Within SevenNet-0 (machine-learned potential), YInSe2S [Cc] is found to have a V/N of 27 Å3/atom.

Within HISS, La4O [Pm-3m] (-2.4% biaxial strain parallel to (110), zero out-of-plane strain) is found to have a near-Fermi-level density of states (DOS, window half-width ≈ 0.2 eV) of 0.938 states/eV per atom, an E_strain of 11.84 meV per atom and a mean in-plane normal stress in the tension-positive convention of -2.932 GPa.

NbRh3 [Pm-3m] was studied in PET-OMat-S (machine-learned potential), where its V/N equals 15 Å3/atom. Experimentally, it has a volume of 14.43 Å³/atom (diffraction).

Within DFT-PBEsol, MoNiCu [I4mm] is found to have a V/N of 12 Å3/atom.

BaZn2GaSn [Fmm2] was studied in r²SCAN+D3(BJ), where its near-Fermi-level density of states (DOS, window half-width ≈ 0.4 eV) equals 0.316 states/eV per atom.

GeClBr [C2/m] (at p = 4 GPa) was studied in HSE06+BSE, where its 589 nm refractive index with excitonic contributions included equals 2.715.

Within hybrid DFT (HSE06), Cs2PbMnBr6 [P-3m1] is found to have an E_form of -1.5 eV atom⁻¹.

NbP2 [C2/m] (-1% equibiaxial strain in (001)) was studied in PET-OMat-S (machine-learned potential), where its lowest zone-center optical phonon frequency (negative if imaginary) equals 140.6 1/cm.

Within DFT-PBEsol, Na2TlPSe4 [I-42m] is found to have a V/N of 27 Å3/atom.

Within DFT (LDA), Cd2SnGeBr8 [P-1] is found to have a V/N of 28 Å3/atom.

Within r²SCAN+SOC, In2GaAlN4 [R3m] is found to have a V/N of 13 Å3/atom.

Within RPA@r²SCAN, ZnSe is found to have an E_form of -0.9 eV atom⁻¹. In experiments on it, the formation enthalpy is -163.2 kJ/mol (298 K).

La2Ag3AuSi4 [C222] (at p = 4.5 GPa) was studied in DFT (r2SCAN), where its longest center-to-vertex distance in the Au coordination polyhedron equals 2.564 Å and its (V − V0)/V0 equals -3.908 %.

Within DFT (r2SCAN), Ca8AgAu3 [P422] (remark: doubtful) is found to have a near-Fermi-level density of states (DOS, window half-width ≈ 0.4 eV) of 0.700 states/eV per atom.

W2TaNbC4 [Pmmm] (using the Ti2TaNbC4 cell parameters) was studied in DFT (r2SCAN), where its near-Fermi-level density of states (DOS, window half-width ≈ 0.2 eV) equals 0.397 states/eV per atom.

KInS [P21/m] (+3% biaxial strain in the (001) plane) was studied in DFT-PBEsol, where its calculated Eg equals 0.8 eV.